Calculated properties

Compound	Symmetry	Case	Functional	Volume [Å³ per atom]	lab value
β-MoSi2	No. 180	-	DFT (r2SCAN)	13.3	MoSi2 (I4/mmm): volume 13.42 Å³/atom (diffraction)
Ga5Al3N4P4	R3m	-	DFT (PBEsol)	15.4	-
Zr2VReGe2	P-4m2	-	DFT (r2SCAN)	17.0	-
intermetallic Mg4Sn3	No. 71	at 1.5 GPa	DFT-LDA	22.2	-
Fe3CoMn2	C2/m	-1.6% biaxial strain in the (001) plane	CHGNet 0.3.0 (machine-learned potential)	10.4	-
ZnCu2SiS2Se2	No. 42	-	DFT (PBEsol)	19.2	-
In3PBi2	No. 123	-	MS-PBEl	25.9	-
magnesium zirconium ruthenium germanide Mg2ZrRu4Ge	No. 123	-	DFT (PBEsol)	14.8	-